At the HSE06 level, KZnAs (space group P-6m2) shows a calculated direct band gap of 1.25 eV. At the r2SCAN+rVV10 level, PdI2Br (space group Cc, monoclinic) shows an atomic volume of 31 A^3/atom. According to r2SCAN+rVV10, NaBa$_{2}$Te$_{3}$ (space group C2/m) has a ΔE$_{f}$ of -1.5 eV per atom. At the PBEsol+DMFT at 600 K, paramagnetic level, YCrO3 (space group Pnma) (double counting: following, kelvin: 600) shows an E$_{g}$ (DMFT, paramagnetic) of 2.6 eV, a DMFT long-time local moment along one axis in the paramagnetic state, maximum over sites of 2.9 μB and a max. local √⟨m_z²⟩ (DMFT) of 3.05 μB. According to r2SCAN, ScZrGe (space group P4/nmm) has a ΔE$_{f}$ of -0.8 eV per atom. Measurements on Sc5Pd4Si6 (Immm) find a volume of 16.50 Å³/atom (293 K, diffraction). At the PBE level, Sc$_{5}$Pd$_{4}$Si$_{6}$ (space group Immm) shows an atomic volume of 17 A^3/atom. According to PBE, Na$_{2}$ZnH$_{4}$ (space group Fddd) has a B$_{0}$ of 23 GPa. At the HSE06 level, Na2RuSbO6 (space group R-3, rhombohedral) shows a max. atomic moment of 1.56 μB, a saturation magnetization of 0.00 T and an E(lowest non-FM order) − E(FM) of -159 meV per magnetic atom. According to r2SCAN, NaEuW$_{2}$O$_{6}$ (space group Fm-3m) has a B$_{0}$ of 225 GPa. According to r2SCAN+U, K$_{2}$FeVO$_{4}$ (space group I-4) has a theoretical density of 3.29 g/cm³ and a ΔE vs. competing phases of 134 meV per atom. At the r2SCAN+rVV10 level, Tl$_{2}$S$_{3}$ (space group Cmc2$_{1}$) shows an atomic volume of 26 A^3/atom. At the r2SCAN level, K$_{2}$UTcO$_{6}$ (space group P-1) shows a ΔE$_{f}$ of -2.4 eV per atom. According to r2SCAN, NaCo2GaSe4 (space group I-42m, tetragonal) has a max. atomic moment of 2.33 μB, a saturation magnetization of 0.00 T and an E(lowest non-FM order) − E(FM) of -107.5 meV per magnetic atom. At the PBE level, KAuF$_{4}$ (space group I4/mcm) shows a net magnetization of 0.0 Bohr magnetons per atom. At the r2SCAN level, NiCrF$_{6}$ (space group R-3) shows a ΔE$_{f}$ of -2.6 eV per atom. At the r2SCAN+U level, Cu$_{2}$FeF$_{9}$ (space group P-3m1) shows a net magnetization of 0.0 Bohr magnetons per atom. According to r2SCAN+U+rVV10, Mn7Br13 (space group P1) has a net magnetization of 1.2 Bohr magnetons per atom. At the r2SCAN level, LaSbSiO$_{6}$ (space group P2$_{1}$/m) shows a net magnetization of 0.0 Bohr magnetons per atom. At the r2SCAN level, CsKSn$_{2}$F$_{6}$ (space group Fm-3m) shows an atomic volume of 21 A^3/atom. At the r2SCAN level, ZrCo$_{4}$P$_{2}$ (space group P4$_{2}$/mnm) (without spin polarization) shows a G of 106 GPa and a Young's modulus of elasticity of 277 GPa. According to r2SCAN, CaRh4As3 (space group P4/mmm) has a calculated E$_{g}$ of 0.0 eV. According to PBE force theorem, YMnCo$_{4}$ (space group P6/mmm) (transition: Curie) has a Curie–Weiss temperature from the magnetic force theorem of 1175 K, a magnon bandwidth from the magnetic force theorem of 642 meV and a D$_{sw}$ (magnetic force theorem) of 455 meV Å². According to r2SCAN, VCr$_{2}$Si (space group Fm-3m) has a ΔE$_{f}$ of -0.3 eV per atom. According to r2SCAN, Li$_{3}$Mn$_{2}$NiP$_{3}$ (space group P4/nmm) has a max. atomic moment of 3.78 μB, a saturation magnetization of 0.00 T, a spin polarization ratio at the Fermi energy (absolute value) of 0.0 % and an E(lowest non-FM order) − E(FM) of -562.3 meV per magnetic atom.